Calculated properties

With DFT (PBE), we obtain for ordered W0.5Mo0.5O3 (Amm2) (at 6 GPa) a theoretical smallest direct gap of 1.329 eV. Calculations on Ba2AlTaO6 (Fm-3m) with GW (G0W0@PBEsol) yield a theoretical smallest direct gap of 5.293 eV. With DFT (r2SCAN), we obtain for TaNbO5 (Pm) (+2% uniaxial strain along [001]) a theoretical smallest direct gap of 3.274 eV. With HSE06@PBE, we obtain for In3GaAl2N6 (Cm) a theoretical smallest direct gap of 1.831 eV. Measurements on unstrained WSe2 (P63/mmc) find a smallest direct gap of 1.62 eV (spectroscopic ellipsometry). With hybrid DFT (HSE06), we obtain for 2H-WSe2 (P63/mmc) (-3% biaxial strain in the (0001) plane, other dimensions held) (remark: doubtful: the step to a band edge, which was taken from another method's bands, may not hold here) a theoretical smallest direct gap of 2.221 eV. With GW (G0W0@PBE), we obtain for PtSnS4 (P2/m) (-1% biaxial strain in the (100) plane) a theoretical smallest direct gap of 1.878 eV. With hybrid DFT (HSE06), we obtain for ordered Ge0.25Si0.75 (P-6m2) (-0.75% biaxial strain in the (11-20) plane) a theoretical smallest direct gap of 1.322 eV. Calculations on VTaO5 (Pm) with rev-vdW-DF2 yield a theoretical smallest direct gap of 1.242 eV.